Computed values

K3VSe4 (Pnma) | r²SCAN+rVV10 | V/N: 30.1 Å³ per atom
monoclinic Mg2Al4B2O11 (C2/c) | TASK | calculated Eg,dir^TASK − Eg,fund^TASK: 0.00 eV
ZnC2O4·2H2O (C2/c) | r²SCAN+rVV10 | self-trapping energy EST of a hole: 0.86 eV | ε_STH − ε_VBM: 3.08 eV
Rb3La2Ta3O12 (Ia-3d) | DFT (r2SCAN) | energy gain on self-trapping of an excess electron: 0.25 eV | self-trapped electron level depth: 1.70 eV | depth of the self-trapped electron level on Ta: 1.70 eV
triclinic Ba3Y2MoO9 (P-1) | DFT (r2SCAN) | E_form: -3.18 eV atom⁻¹
tetragonal Ta3W4C2 (I4/mmm) | DFT (r2SCAN) | total magnetic moment per atom: 0.00 Bohr magnetons per atom
triclinic MgMo3S4 (P1) | hybrid DFT (HSE06) | calculated smallest direct band-gap energy Eg,dir: 2.05 eV | calculated Eg (with SOC): 1.90 eV
orthorhombic Ba6Sr4Ac2Cu3O6N6 (Immm) | DFT-PBEsol | E_form: -1.53 eV atom⁻¹
cubic Al4Sb3As (P-43m) | r²SCAN+rVV10 | total magnetic moment per atom: 0.00 Bohr magnetons per atom
monoclinic Sr3RhSn3 (C2/m) | DFT (r2SCAN) | incompressibility: 44 GPa
hexagonal GaZr3N2 (P63/mmc) | DFT (r2SCAN) | V/N: 14.7 Å³ per atom
LiCuCdSiSe4 (I-4) | r²SCAN+rVV10 | modulus of rigidity (G): 21 GPa | Young's modulus E: 56 GPa
YInO3 (Pnma) | hybrid DFT (HSE06) | calculated smallest direct band-gap energy Eg,dir: 4.30 eV | calculated Eg (with SOC): 4.30 eV | D_calc: 6.49 g/cc | energy relative to the most stable decomposition products: 57 meV per atom [experiment: YInO3 (P63cm): band gap 3.8 eV (powder, diffuse reflectance edge)]
orthorhombic MgV2O3 (Immm) | hybrid DFT (HSE06) | total magnetic moment per atom: 0.00 Bohr magnetons per atom
triclinic ZnTaO3 (P-1) | hybrid DFT (HSE06) | calculated smallest direct band-gap energy Eg,dir: 2.95 eV | calculated Eg (with SOC): 2.67 eV
monoclinic copper(II) bisulfate (P21/c) | r²SCAN+U | V/N: 11.2 Å³ per atom